Calculated properties

[PBE+D3(BJ)] trigonal S₃SeSnW (P3m1, no. 156): volume = 20 Å³/atom
[PET-MAD-S 1.6 (machine-learned potential)] rhombohedral Ag₂O₆WZr (R3̄, no. 148): volume = 12 Å³/atom
[r2SCAN meta-GGA] cubic neodymium hexaboride (Pm3̄m, no. 221): volume = 10 Å³/atom [measured: volume = 10.05 Å³/atom (diffraction)]
[DFT-LDA] GeSb2Se2Te2 (Imm2): volume = 28 Å³/atom
[rigid-ion Morse (force field)] tetragonal ordered Zr₀.₅Ti₀.₅O₂ (I4̄m2, no. 119), -0.5% uniaxial strain along [110]: volume = 13 Å³/atom
[PET-OMAD-S (machine-learned potential)] Zr4InAlN2 (P-6m2), +2% biaxial strain in the (0001) plane: volume = 17 Å³/atom
[r2SCAN meta-GGA] tetragonal tantalum digermanide (I4/mmm, no. 139), at 3 GPa: volume = 16 Å³/atom [measured: TaGe2 (P6222) at ambient pressure: volume = 15.79 Å³/atom (diffraction)]
[PET-MAD-S 1.6 (machine-learned potential)] GaAl3As4 (R3m): volume = 23 Å³/atom
[rigid-ion Morse (force field)] trigonal Cu₂MgO₄Si (P3̄m1, no. 164): volume = 11 Å³/atom
[SevenNet-l3i5 (machine-learned potential)] monoclinic BGaIn₂N₄ (Cm, no. 8), at 4 GPa: volume = 12 Å³/atom
[GGA-PBE] cubic molybdenum (Fm3̄m, no. 225): volume = 16 Å³/atom [measured: Mo (Im-3m): volume = 15.58 Å³/atom (diffraction)]
[GGA-PBE] spinel MgO₄Rh₂: volume = 12 Å³/atom [measured: volume = 11.08 Å³/atom (diffraction)]